DFT results

With GGA-PBE, we obtain for LuFe4Ge2 (Pnnm) a cell volume per atom of 14 A^3/atom.
Calculations on CdMg3Se4 (P-43m) with r2SCAN+rVV10 yield a cell volume per atom of 27 A^3/atom.
Calculations on Mg2N3Nb (C2/c) with HSE06 hybrid DFT yield a cell volume per atom of 12 A^3/atom.
Calculations on O11Tl4U3 (C2/m) with r2SCAN meta-GGA yield a cell volume per atom of 18 A^3/atom.
Calculations on KNa2Ni3O6 (C2/m) with r2SCAN+U yield a cell volume per atom of 11 A^3/atom.
Calculations on Br2Cs2GeI2 (I4/mmm) with r2SCAN+rVV10 yield a cell volume per atom of 41 A^3/atom.
With r2SCAN meta-GGA, we obtain for Ag2Cu2O3 (I41/amd) a cell volume per atom of 13 A^3/atom. In the lab, it shows a volume of 13.22 Å³/atom (diffraction).
With r2SCAN+rVV10, we obtain for defect chalcopyrite Al2HgTe4 a cell volume per atom of 32 A^3/atom.
Calculations on CsGa2InRb (I4/mmm) with r2SCAN meta-GGA yield a cell volume per atom of 34 A^3/atom.
With r2SCAN+rVV10, we obtain for Cs2F6LiY (Fm-3m) a cell volume per atom of 17 A^3/atom.
Calculations on HfI6Li2 (P312) with r2SCAN+rVV10 yield a cell volume per atom of 33 A^3/atom.
Calculations on K3InBr4 (Fmm2) with r2SCAN+rVV10 yield a cell volume per atom of 35 A^3/atom.
Calculations on Mn3Ni4O12Y (Im-3) with r2SCAN meta-GGA yield a cell volume per atom of 9 A^3/atom.
Calculations on BiGaMg2S5 (P3m1) with r2SCAN meta-GGA yield a cell volume per atom of 22 A^3/atom.
Calculations on EuSi(PO4)2 (P-3) with r2SCAN meta-GGA yield a cell volume per atom of 11 A^3/atom.
Calculations on K4VSb3O12 (R-3m) with r2SCAN meta-GGA yield a cell volume per atom of 14 A^3/atom.